Simulation summary

CrNiAg4 (P6222) was studied in PBE, where its cell volume per atom equals 16.9 Å3/atom.
Within PBEsol, MgZn₃O₄ (#1) (ordered Cm structure with 42% unlike-atom pairs) is found to have a cell volume per atom of 11.9 Å3/atom.
Cs₂AuGaCl₆ (#225) was studied in r2SCAN, where its cell volume per atom equals 27.1 Å3/atom.
NiWSi₄ (#22) was studied in PET-OMat-S (machine-learned potential), where its cell volume per atom equals 13.4 Å3/atom.
Within r2SCAN, Tl₂Ga₂SeTe₃ (#25) (pressurized to 4.5 GPa) is found to have a cell volume per atom of 26.1 Å3/atom.
Zr₃Cu (#221) (-1% uniaxial deformation along [111]) was studied in PBEsol, where its cell volume per atom equals 19.2 Å3/atom.
δ-titanium mononitride was studied in PBE, where its cell volume per atom equals 9.6 Å3/atom. When it is measured, the volume is 9.49 Å³/atom (diffraction).
Within PBEsol, Cd₃SeTe₂ (#8) (-1% uniaxial deformation along [001]) is found to have a cell volume per atom of 32.0 Å3/atom.